crystal	symmetry	system	method	remark	result	observed
TiCoCuZn	F-43m	-	GGA-PBEsol	without LO-TO splitting	maximum zone-center phonon frequency (no LO-TO splitting) 267 1/cm	-
PtCo3Si8	Cmmm	-	GGA-PBEsol	-	E_f -0.57 eV/atom	-
Ta2CrMn3	R-3m	parallel magnetic moments	GGA-PBEsol	-	atomic volume 12.9 Å³ per atom	-
BaPtSi3	I4mm	under biaxial strain of -1.5% in the (001) plane	GGA-PBEsol	-	atomic volume 18.8 Å³ per atom	-
Pb3CdTe4	R-3m	-	PET-OMAD-S (machine-learned potential)	-	Voigt–Reuss–Hill shear modulus 16.30 GPa; Young's modulus (Voigt–Reuss–Hill average) 43.36 GPa; single-crystal elastic constant C11 61.56 GPa; single-crystal elastic constant C12 32.27 GPa; single-crystal elastic constant C13 34.87 GPa; single-crystal elastic constant C33 56.01 GPa	-
Nb3C2N	Immm	-	r²SCAN	-	DOS within ~0.2 eV of EF 0.361 states/eV per atom	-
TaW3	Immm	under biaxial strain of +3% in the (100) plane	WC	-	DOS within ~0.2 eV of EF 0.416 states/eV per atom; mean carrier speed at the Fermi energy 7.200 10⁵ m/s	-
SnI2	Pnma	-	LDA	-	atomic volume 35.5 Å³ per atom	-
V3Ge	Cmcm	-	GGA-PBEsol	-	calculated VBM–CBM gap 0.00 eV	V3Ge (A15, Pm-3n): band gap = 0 eV (a metal, no gap)
SrPtPb	P63/mmc	-	r²SCAN	-	atomic volume 26.7 Å³ per atom	-
C4H20B4Cl2N2O6	P-1	under 0.5 GPa	r2SCAN+D3(BJ)	-	calculated minimum direct band gap 4.351 eV	-
V4Pd3Pt	Fmm2	-	r²SCAN	-	calculated VBM–CBM gap 0.00 eV	-
GdScGa	I4/mmm	in the GdScSi lattice	GGA-PBEsol	-	net magnetization 2.44 μB per atom	-
manganese aluminum	Pm-3m	under biaxial strain of +2.4% in the (001) plane	r²SCAN	doubtful	E_strain 4.866 meV per atom; average in-plane stress (tensile positive) 2.165 GPa	-
NaMgYI6	P312	-	SevenNet-l3i5+D3(BJ) (machine-learned potential)	-	atomic volume 37.3 Å³ per atom	-
Sr2FeIr4Ge3	P-4m2	-1.5% axial strain in the [110] direction	LDA+SOC	-	net magnetization 0.29 μB per atom	-
Rb2Ge3Te5	C2/m	-	PET-MAD-S 1.6 (machine-learned potential)	without LO-TO splitting	maximum zone-center phonon frequency (no LO-TO splitting) 205 1/cm	-
CsKSe	P4/nmm	in the CsTlSe lattice	AM05	-	median energy of optical excitations 5.148 eV	-
LaAuO3	Pm-3m	-	WC	-	atomic volume 14.1 Å³ per atom	LaAuO3 (Pbcm): volume = 15.02 Å³/atom (diffraction)
CsKNaYCl6	F-43m	-	HSE	-	calculated VBM–CBM gap 6.36 eV	-
Sr2NiTeO6	Immm	up-up-down spin configuration	LDA (VWN)	-	net magnetization 0.07 μB per atom	-
Ba4PtSI2	P2/m	-	MACE-MPA-0 (machine-learned potential)	-	K0 20 GPa	-
ordered PtS0.5Se1.5	-	two-dimensional structure, in the Ge2SSe3 lattice	HSE03	-	calculated VBM–CBM gap 1.71 eV	-
YSc3In2N6	Amm2	under biaxial strain of -2.4% in the (001) plane	r²SCAN	-	maximum distance from In to its first-shell neighbors 2.530 Å; perpendicular strain ε⊥ along the (001) normal 2.111 %	-
ordered AlAs0.75Sb0.25	P-4m2	-	r²SCAN	-	calculated VBM–CBM gap 1.37 eV	-
SrTaNO2	Pmc21	-	TPSS	-	calculated VBM–CBM gap 1.09 eV	SrTaNO2 (tetragonal perovskite, I4/mcm): band gap = 2.1 eV (powder, diffuse reflectance)
MgSc2HfN4	P2/m	-	r²SCAN	-	median energy of optical excitations 5.081 eV	-
RuRhCo2Al4	I4/mmm	under biaxial strain of -0.75% in the (001) plane	optB88-vdW	-	DOS within ~0.2 eV of EF 0.275 states/eV per atom	-
V5Al	C2/m	-	GGA-PBEsol	-	atomic volume 13.3 Å³ per atom	-
C14H14Cl2HgN2O	P-1	-	HSE06+D3	-	lattice parameter along the a axis 8.138 Å; length of lattice vector b 9.256 Å; lattice parameter c 10.29 Å; ρ_calc 2.168 g/cm^3; average distance from each atom to its closest neighbor 1.252 Å; shortest N nearest-neighbour distance 1.277 Å	a = 7.972, b = 9.355, c = 10.602 Å (single crystal, 293 K, single-crystal X-ray diffraction, on the paper's own axes)
ordered In0.75Al0.25P0.75As0.25	P3m1	-	HSE	-	CBM effective mass 0.10 m_0	-
Pb2BiInS5	Cmc21	-	GAM	-	hole effective mass (harmonic mean over directions) 0.733 m_0	-